PrLuSe3 (Cmcm): theory against experiment

Band gap. Calculations give 0.00 eV with GGA-PBEsol, 0.63 eV with r2SCAN+U, with Pr³⁺ and U = 5 eV, on the r2SCAN+rVV10 structure and 0.96 eV with HSE. Experiment gives 1.56 eV (optical gap, at an unstated temperature, by diffuse reflectance).

Volume. Calculations give 26.64 Å³/atom with GGA-PBE, 27.59 Å³/atom with B3LYP, 25.4 Å³/atom with revPBE+D3, 26.54 Å³/atom with PET-OMat-S (machine-learned potential), 25.59 Å³/atom with AM05, 25.59 Å³/atom with HSEsol, 25.63 Å³/atom with vdW-DF-cx, 25.4 Å³/atom with GGA-PBEsol, 26.39 Å³/atom with PBE0, 26.38 Å³/atom with HSE, 26.44 Å³/atom with r²SCAN, 24.67 Å³/atom with LDA, 26.36 Å³/atom with r2SCANh and 27.15 Å³/atom with rVV10. In the lab it is 25.67 Å³/atom (193 K, diffraction).